Q: What does DFT (LDA) give for F$_{2}$K$_{3}$N$_{4}$Rb [Cm]?
A: The mean density of states in a window of roughly ±0.2 eV centred on E$_{F}$ is 0.421 states/eV per atom.

Task: estimate the DFT-PBEsol result for TaAs [I41md] (at 12 GPa).
Answer: a-axis length 3.383 Å, c-axis length 11.29 Å, ρ 13.16 g/cm^3, mean distance to the closest neighbouring atom 2.550 Å, shortest Ta nearest-neighbour distance 2.550 Å and largest Ta–ligand distance in the first coordination shell 2.561 Å
Experimentally, TaAs (body-centred tetragonal NbAs type, I41md) at ambient pressure has a = 3.435, c = 11.641 Å (literature crystal structure determination).

Q: What does DFT-PBEsol give for PtRh [R$\bar{3}$m]?
A: The V/N is 14.3 Å³ per atom.

Q: What does DFT-PBEsol give for ordered Mg$_{0.75}$Zn$_{0.25}$O [R$\bar{3}$m] (remark: without LO-TO splitting)?
A: The highest-frequency Γ mode without LO–TO splitting is 649 cm⁻¹.

Q: What does AM05 give for CY$_{2}$ [Cmcm] (remark: doubtful: it includes the strain energy of another functional's geometry)?
A: The E$_{f}$ is -0.23 eV/atom.

Q: What does rVV10 give for C$_{2}$Hf$_{3}$N [P$\bar{3}$m1] (+5.4% [0001]/[1$\bar{1}$00] shear strain)?
A: The calculated bandgap is 0.00 eV.

Task: estimate the DSH result for zinc-blende BeS [F-43m] (+1% biaxial strain in the (110) plane).
Answer: calculated smallest valence-to-conduction band gap at the same k-point 7.214 eV

Q: What does DFT (LDA) give for S$_{2}$SeTeZn$_{4}$ [Cm]?
A: The hole effective mass m$_{h}$* harmonically averaged over directions is 0.302 m0, the G$_{VRH}$ is 31.15 GPa, the Young's modulus E in the Hill approximation is 81.60 GPa, the Hill-averaged Poisson ratio is 0.310 and the aggregate compressional wave velocity V$_{P}$ is 4.690 km s⁻¹.